Computed values

At the r2SCAN level, ordered Cs₀.₂₅Rb₀.₇₅F₂ (space group No. 71) shows a volume of 19.3 Å³/atom. At the PBEsol level, intermetallic RhIn₂ (space group No. 189) shows a volume of 18.8 Å³/atom. According to r2SCAN+D3(BJ), SnSSe (space group No. 15) has a volume of 24.7 Å³/atom. At the MACE-MPA-0 (machine-learned potential) level, Sc3CoAl3Sn2 (space group P-62m) shows a volume of 19.1 Å³/atom. According to HSE06, LaCuO3 (space group P21/c) has a volume of 15.1 Å³/atom. In experiments on LaCuO3 (P4/mmm), the volume is 11.59 Å³/atom (diffraction). At the PBEsol level, TiWRu3CoNi2 (space group P-4m2) shows a volume of 12.6 Å³/atom. According to PET-OMat-S (machine-learned potential), barium ruthenium nitride (Ba₃RuN₃) (space group No. 176) has a volume of 23.9 Å³/atom. According to PBEsol, Mn4Co8Al2SnSi (space group C2/m) has a volume of 11.5 Å³/atom.